Calculated properties

formula  symmetry  theory  remark  result  measured
LiBe(CO3)F  R3, no. 146  DFT-r2SCAN  -  electronic permittivity by r2SCAN 2.01  -
Ca3CuSi5  P-62m  DFT-r2SCAN  -  magnetic moment 0.00 μB per atom  -
MoOCl3  P4_2nm, no. 102  r2SCAN+rVV10  the magnetic order is undecided  magnetic moment 0.00 μB per atom  -
SrRuO3  Pnma  DFT-PBE  -  volume 12.4 Å³ per atom  volume = 12.08 Å³/atom (diffraction)